Ni4SnSiO8 [F-43m], spins parallel; r2SCANh; largest on-site spin moment 1.695 μ_B
rhombohedral H4MnSb3NS6 [R3]; HISS; largest on-site spin moment 4.620 μ_B
trigonal K2BaMnV2O8 [P-3m1], (11-20) plane strained biaxially by +1%; HSE12; largest on-site spin moment 4.579 μ_B
trigonal Eu2MgH6 (europium magnesium hydride) [P-3m1]; DFT-PBEsol; largest on-site spin moment 6.677 μ_B
rhombohedral TlCrF6 (thallium chromium fluoride) [R-3], (0001) in-plane biaxial strain of +1.5%, no out-of-plane cell relaxation; DFT-HSE06; largest on-site spin moment 2.565 μ_B
rhombohedral BaReF6 (barium rhenium fluoride) [R-3m]; PBEsol+SOC; largest on-site spin moment 2.362 μ_B; highest atom-resolved orbital moment mL in absolute value 0.120 μ_B
monoclinic NiGeF4 [C2/c]; DFT-r2SCAN; largest on-site spin moment 1.750 μ_B
orthorhombic BaYb2NiO5 (barium ytterbium nickel oxide) [Immm], +1.5% strain along the [001] axis, no transverse cell relaxation; DFT-HSE06 (remark: 4f moments left out); largest on-site spin moment 1.704 μ_B; strain energy 2.300 meV atom⁻¹; σ_uniaxial (tensile > 0) 3.878 GPa
rhombohedral TbLiS2 (terbium lithium sulfide) [R-3m]; DFT-PBEsol; largest on-site spin moment 5.775 μ_B
cubic Sr2RuBiO6 (strontium ruthenium bismuth oxide) [Fm-3m]; DFT-HSE06; largest on-site spin moment 2.229 μ_B
tetragonal CaCrCoC2 (calcium chromium cobalt carbide) [I-4m2], 120° magnetic spiral; DFT (LDA) (remark: doubtful: the run may have ended in a false, metastable or unconverged electronic or spin state); largest on-site spin moment 0.004 μ_B
cubic NaMoIn2F6 (sodium molybdenum indium fluoride) [Fm-3m]; DFT (LDA); largest on-site spin moment 1.635 μ_B
monoclinic RbCr5S8 (rubidium chromium sulfide) [C2/m], (001) plane strained biaxially by +1.5%; revTPSS; largest on-site spin moment 2.981 μ_B
monoclinic NiOF3 [C2/m]; DFT-HSE06 (remark: doubtful: the run may have ended in a false, metastable or unconverged electronic or spin state); largest on-site spin moment 1.176 μ_B
La2Mn2O5 [Pbam], +4.5% shear strain between [001] and [010]; DFT-r2SCAN; largest on-site spin moment 3.857 μ_B; strain energy 5.498 meV atom⁻¹; shear stress 3.030 GPa
trigonal VPt2Te6 (vanadium platinum telluride) [P-3m1]; HSEsol; largest on-site spin moment 2.028 μ_B
Cs2LiCrH6 [P-3m1], spins alternating (10-11) planes; DFT-PBEsol; largest on-site spin moment 2.859 μ_B; ΔE vs. ferromagnetic start -0.62 meV per Cr atom
orthorhombic TiHf2NbO8 (titanium hafnium niobium oxide) [C222]; HSEsol; largest on-site spin moment 0.733 μ_B
Cr3GaTiSe8 [R3m], spins up-up-down; AM05; largest on-site spin moment 2.757 μ_B; magnetic energy difference ΔE vs. the FM-start calculation 39.74 meV per Cr atom
rhombohedral HoKSe2 (holmium potassium selenide) [R-3m]; DFT-PBEsol; largest on-site spin moment 3.789 μ_B
tetragonal Li2MnSiSe4 [I-42m], (001) plane strained biaxially by +0.75%; AM05; largest on-site spin moment 4.234 μ_B
rhombohedral SrB2MnO6 [R-3], parallel spin alignment; DFT-HSE06; largest on-site spin moment 2.962 μ_B
tetragonal intermetallic Co4Zn [I4/m], 120° magnetic spiral; DFT-PBEsol (remark: doubtful); largest on-site spin moment 0.390 μ_B; relative energy vs. the run started with all spins parallel 139.3 meV per Co atom
triclinic C14H16Cu2N8S4 [P-1], under 1 GPa pressure; rVV10; largest on-site spin moment 0.449 μ_B
rhombohedral BiGa2FeO6 (bismuth gallium iron oxide) [R3]; PBEsol+SOC (remark: not the ground state); largest on-site spin moment 3.938 μ_B; highest atom-resolved orbital moment mL in absolute value 0.025 μ_B
trigonal SrRuTeO6 [P312], (0001) plane strained biaxially by -1.5%; DFT (LDA); largest on-site spin moment 1.397 μ_B
monoclinic CsCrSb2S7 [C2]; DFT-HSE06; largest on-site spin moment 2.970 μ_B
tetragonal Li2MnSnSe4 (lithium manganese tin selenide) [I-4], (110) plane strained biaxially by +3%; DFT-HSE06; largest on-site spin moment 4.480 μ_B
ReOF4 [C2/c]; DFT-r2SCAN; largest on-site spin moment 0.439 μ_B
monoclinic VMo2PtTe8 (vanadium molybdenum platinum telluride) [P2/m]; DFT-HSE06 (remark: doubtful); largest on-site spin moment 1.945 μ_B
rhombohedral CoGeO3 [R32], ferromagnetic; LDA+U; largest on-site spin moment 2.612 μ_B [measured: CoGeO3 (C2/c): ordered moment 4.39 μB (single crystal, for Co, 3 K, single-crystal neutron diffraction)]
tetragonal MnGe4Se5 [I4]; DFT (LDA) (remark: not the ground state); largest on-site spin moment 4.024 μ_B